DFT results

[HSE06] Mg5Sn3P6Te2 [I-43m, cubic]: theoretical Eg (direct) = 1.81 eV, bandgap calculated with spin–orbit coupling (SOC) = 1.68 eV
[r2SCAN] LiMo3B8 [C2/m]: volumetric mass density = 6.21 g/cm³, energy relative to competing phases = 24 meV atom⁻¹, atomization energy per atom = 6.06 eV per atom, D(EF) = 0.34 per eV per atom
[r2SCAN] BaYPd4Ge2Si2 [P4/mmm, tetragonal]: bulk elastic modulus = 82 GPa
[r2SCAN] CaZn3Al2 [P63/mmc, hexagonal]: average volume per atom = 18.0 Å3/atom
[r2SCAN+rVV10] Li3SbTe4 [I-42m, tetragonal]: average volume per atom = 31.6 Å3/atom
[r2SCAN] LaAg35 [P-6m2]: volumetric mass density = 10.12 g/cm³, energy relative to competing phases = 41 meV atom⁻¹
[r2SCAN+rVV10] LaInS2 [P63/mmc]: bulk elastic modulus = 44 GPa
[r2SCAN] epsilon-Cu3Sn [Pmmn, orthorhombic]: bulk elastic modulus = 125 GPa; vs measured: bulk modulus 113.8 GPa (ultrasonic pulse-echo)